[rev-vdW-DF2] trigonal GeSiCSn (P3m1): volume = 18 Å³ per atom
[r2SCAN+D3(BJ)-ATM] orthorhombic LiSiNO (Pca21): hole mass (harmonic mean over directions) = 2.103 m_e
[DFT (PBEsol)] TiSiO4 (Cmmm): hole mass (harmonic mean over directions) = 1.838 m_e
[RPBE] wurtzite LiCl, +0.8% uniaxial strain along [0001]: volume = 23 Å³ per atom; vs experiment: unstrained LiCl (Fm-3m): volume = 17.00 Å³/atom (diffraction)
[r2SCAN+rVV10] β-Ge3N4, started as P63: theoretical band gap = 2.5 eV
[r2SCAN+rVV10] tetragonal NbLiO3 (P4mm): formation energy = -2.6 eV per atom; vs experiment: NbLiO3 (hexagonal, R3c): formation enthalpy = -1365.2 kJ/mol (298 K)
[r2SCANh] trigonal Hg2MgSTe2 (P3m1) (remark: doubtful: the run may have ended in a false, metastable or unconverged electronic or spin state): theoretical band gap = 0.2 eV
[GFN1-xTB (tight binding)] tetragonal ordered CuCl0.8Br0.2 (I4/mmm): lowest optical phonon at the zone centre (negative if imaginary) = 39.82 cm⁻¹
[DFT (PBE)] orthorhombic CuPd3 (Cmmm), +1.6% biaxial strain in the (001) plane, other dimensions held: density of states within about 0.2 eV of the Fermi level = 1.193 states/eV per atom, mean Fermi velocity = 3.108 10⁵ m/s, mean in-plane stress, positive in tension = 5.328 GPa
[r2SCAN meta-GGA] B2AlSb3 (I-4m2): volume = 22 Å³ per atom
[DFT (PBE)] CuPt-ordered In0.5Ga0.5As, -1% biaxial strain in the (0001) plane: energy relative to the unstrained cell = 2.007 meV/atom, mean in-plane stress, positive in tension = -1.190 GPa
[SevenNet-l3i5 (machine-learned potential)] beta-LiAl (Fd-3m), -0.75% biaxial strain in the (001) plane: lowest optical phonon at the zone centre (negative if imaginary) = 229.2 cm⁻¹